Mo₅Al (Cmmm, no. 65), using the Nb₅Al cell parameters by r²SCAN+SOC -> density of states within about 0.2 eV of the Fermi energy 0.953 states/eV per atom
MgIr₂Sn₂ (P-3m1, no. 164), -0.75% biaxial strain parallel to (11-20) by HISS+SOC -> cell volume per atom 18.2 Å³ per atom
NbTa₅C₆ (P-3m1, no. 164) by optB88-vdW -> density of states within about 0.4 eV of the Fermi energy 0.328 states/eV per atom
Mg₃Y₃ZnSi₂ (P-62m, no. 189) by PET-OMat-S (machine-learned potential) -> bulk modulus 68 GPa
Cs₂PbF₆ (P-3m1, no. 164) by r²SCAN+rVV10 -> cell volume per atom 19.1 Å³ per atom
Ru₂PdAl₂ (Fmm2, no. 42) by AM05 -> computed bandgap 0.00 eV
Mg₂CdZn₃Se₆ (P3m1, no. 156) by HSE06 -> computed min. direct gap 1.006 eV
TaMoSiC₃ (P3m1, no. 156) by PBEsol -> cell volume per atom 12.2 Å³ per atom
chalcopyrite-type zinc tin antimonide, +1.5% biaxial strain parallel to (110) by PBEsol -> minimum optical phonon frequency ω_min at the Γ point (imaginary modes negative) 45.67 cm⁻¹
YNiSi (P-6m2, no. 187) by PBEsol -> density of states within about 0.2 eV of the Fermi energy 0.774 states/eV per atom, avg. Fermi velocity v_F 4.151 10⁵ m/s, shear modulus (VRH average) 46.97 GPa, Hill-averaged Young's modulus 123.3 GPa, elastic stiffness coefficient c11 209.5 GPa, elastic stiffness coefficient c12 101.5 GPa
VAu (Pmma, no. 51) by PBEsol (remark: without LO-TO splitting) -> highest Γ-point phonon frequency 248 cm⁻¹
KSmSe₂ (R-3m, no. 166), at 0.5 gigapascals by PBEsol+U -> density of states within about 0.2 eV of the Fermi energy 1.192 states/eV per atom, avg. Fermi velocity v_F 1.384 10⁵ m/s, DOS spin polarization near E_F 68.06 %, largest local magnetic moment (spin contribution) 5.325 Bohr magnetons
Y₂Pd₂Ge (Immm, no. 71) by MACE-MPA-0 (machine-learned potential) -> formation enthalpy -0.88 eV atom⁻¹
calcium monotelluride (CaTe) (P6₃/mmc, no. 194) by CHGNet 0.3.0 (machine-learned potential) -> cell volume per atom 33.1 Å³ per atom [experiment: CaTe (Fm-3m): volume = 31.93 Å³/atom (diffraction)]
W₅Cu (P4/mmm, no. 123) by LDA -> formation enthalpy 0.20 eV atom⁻¹
Mg₂HgZn₃O₆ (P3m1, no. 156) by PBEsol (remark: without LO-TO splitting) -> highest Γ-point phonon frequency 612 cm⁻¹
Sr₂CaO₃ (P-3m1, no. 164), +1% biaxial strain parallel to (0001) by PET-OMat-S (machine-learned potential) -> strain energy per atom 1.876 meV atom⁻¹, ⟨σ_∥⟩ (tension positive) 1.812 GPa
CuCdGaS₃ (Cm, no. 8), using the CuCdAlS₃ cell parameters by r²SCAN -> mean nearest-neighbor separation 2.307 Å, average Ga-site bond length (4 nearest neighbors) 2.303 Å
Mn₂FeCoNi₈ (Fmmm, no. 69) by MS-PBEl (remark: not the ground state) -> density of states within about 0.4 eV of the Fermi energy 0.789 states/eV per atom, DOS spin polarization near E_F -41.05 %, largest local magnetic moment (spin contribution) 3.532 Bohr magnetons
Sr₃PbO₄ (Amm2, no. 38) by LDA -> cell volume per atom 16.5 Å³ per atom
BaSrSe₂O₆ (R-3, no. 148), +1% uniaxial strain parallel to [1-100] by r²SCAN -> cell volume per atom 18.0 Å³ per atom
LiCuGa₂Se₄ (I-42m, no. 121) by BEEF-vdW -> CBM effective mass 0.11 m0
ZnAlB₄ (Immm, no. 71) by PBEsol -> minimum optical phonon frequency ω_min at the Γ point (imaginary modes negative) 116.9 cm⁻¹, e-ph coupling constant 0.363, electron mean free path at room temperature 25.21 nm
Cs₂Li₂SnO₄ (C2/m, no. 12), using the Rb₂Li₂SnO₄ cell parameters by r²SCAN -> static dielectric constant ε_0 9.8